Computed values

Bi2TaNbO8 [No. 5] by r²SCAN+D3(BJ) → orientationally averaged electronic relative permittivity εr,∞ 6.009, n∞ (orientational average) 2.451
Lu2O3 (lutetium(III) oxide) [No. 62] by r2SCAN → orientationally averaged electronic relative permittivity εr,∞ 4.525, n∞ (orientational average) 2.127; vs lab value: Lu2O3 (Ia-3): electronic permittivity 4, refractive index 1.9349 (at 589 nm)
RbKMgGeO4 [I-4] by r2SCAN → orientationally averaged electronic relative permittivity εr,∞ 2.694, n∞ (orientational average) 1.641, optical anisotropy Δn (ne − no) -0.013
Li2Al2S3Se [C2] by r2SCAN → orientationally averaged electronic relative permittivity εr,∞ 4.149, n∞ (orientational average) 2.037
KAgCl2 (potassium dichloroargentate(I)) [No. 12] by PBEsol → orientationally averaged electronic relative permittivity εr,∞ 2.378, n∞ (orientational average) 1.542
Ba4N2ClI [R-3m] by PBEsol (remark: doubtful) → orientationally averaged electronic relative permittivity εr,∞ 5.752, n∞ (orientational average) 2.398
SrAs2Se2S2 [No. 1] by PBEsol (remark: doubtful) → orientationally averaged electronic relative permittivity εr,∞ 8.881, n∞ (orientational average) 2.980
SrAg6F8 [No. 148], +3% uniaxial strain along [1-100], other dimensions held by r2SCAN (remark: doubtful) → orientationally averaged electronic relative permittivity εr,∞ 3.322, n∞ (orientational average) 1.823
Fr2Li3Br5 [No. 12] by r2SCAN → orientationally averaged electronic relative permittivity εr,∞ 2.800, n∞ (orientational average) 1.673
CdZn3W4O16 [P2] by r²SCAN+D3(BJ)-ATM → orientationally averaged electronic relative permittivity εr,∞ 4.803, n∞ (orientational average) 2.192
Li4CuNBr2 [No. 71] by PBEsol (remark: doubtful) → orientationally averaged electronic relative permittivity εr,∞ 4.771, n∞ (orientational average) 2.184
In2S2Te [No. 9] by PBEsol (remark: doubtful) → orientationally averaged electronic relative permittivity εr,∞ 7.474, n∞ (orientational average) 2.734
MgZnHfO4 [No. 8] by PBEsol → orientationally averaged electronic relative permittivity εr,∞ 3.820, n∞ (orientational average) 1.954
NaZnSeH [R-3m] by PBEsol+D3(BJ) → orientationally averaged electronic relative permittivity εr,∞ 5.210, n∞ (orientational average) 2.282, optical anisotropy Δn (ne − no) -0.302
Li2PtO3 [C2/m] by r²SCAN+D3(BJ)-ATM → orientationally averaged electronic relative permittivity εr,∞ 5.048, n∞ (orientational average) 2.247
FrBe2BO3F2 [No. 155] by LDA → orientationally averaged electronic relative permittivity εr,∞ 2.413, n∞ (orientational average) 1.554, optical anisotropy Δn (ne − no) -0.062
CsKWO2F4 [No. 8] by PBEsol → orientationally averaged electronic relative permittivity εr,∞ 2.552, n∞ (orientational average) 1.597
Ba2S3 [No. 2] by r2SCAN → orientationally averaged electronic relative permittivity εr,∞ 5.585, n∞ (orientational average) 2.363
RaIn2H6 [No. 160] by N12 → orientationally averaged electronic relative permittivity εr,∞ 3.814, n∞ (orientational average) 1.953, optical anisotropy Δn (ne − no) -0.114
HfTiSn2C4 [P3m1] by PBEsol (remark: doubtful) → orientationally averaged electronic relative permittivity εr,∞ 12.24, n∞ (orientational average) 3.498
Mg2LiTlSe4 [No. 8] by r2SCAN (remark: doubtful) → orientationally averaged electronic relative permittivity εr,∞ 5.833, n∞ (orientational average) 2.415
CuGaC4P2N2 [No. 35] by r2SCAN → orientationally averaged electronic relative permittivity εr,∞ 3.063, n∞ (orientational average) 1.750
K2AgSbO4 [I-4] by PBEsol (remark: doubtful) → orientationally averaged electronic relative permittivity εr,∞ 3.943, n∞ (orientational average) 1.986
KMg2BO3Br2 [No. 155] by r²SCAN+D3(BJ) → orientationally averaged electronic relative permittivity εr,∞ 2.298, n∞ (orientational average) 1.516, optical anisotropy Δn (ne − no) 0.002
RbKCdO2 [No. 107] by AK13 → orientationally averaged electronic relative permittivity εr,∞ 2.750, n∞ (orientational average) 1.658, optical anisotropy Δn (ne − no) 0.157
CaY2O4 [Cmcm] by r2SCAN → orientationally averaged electronic relative permittivity εr,∞ 3.845, n∞ (orientational average) 1.961
MgZnPt2O6 [No. 146] by PBEsol (remark: doubtful) → orientationally averaged electronic relative permittivity εr,∞ 9.850, n∞ (orientational average) 3.139
NaCd2GaS4 [No. 121] by r²SCAN+D3(BJ) → orientationally averaged electronic relative permittivity εr,∞ 4.839, n∞ (orientational average) 2.200, optical anisotropy Δn (ne − no) -0.021
BaHBrCl [No. 6] by LDA → orientationally averaged electronic relative permittivity εr,∞ 3.256, n∞ (orientational average) 1.805
Ca4Si2Se7S [No. 6], -0.8% biaxial strain in the (100) plane by r²SCAN+D4 → orientationally averaged electronic relative permittivity εr,∞ 5.407, n∞ (orientational average) 2.325
BaCaCdS3 [Cmcm] by PBEsol → orientationally averaged electronic relative permittivity εr,∞ 5.611, n∞ (orientational average) 2.369
ordered CdSe0.75S0.25 [No. 38] by GAM (remark: doubtful) → orientationally averaged electronic relative permittivity εr,∞ 6.777, n∞ (orientational average) 2.603; vs lab value: CdSe0.75S0.25 (alloy, P63mc): refractive index 2.38 (film, transmission)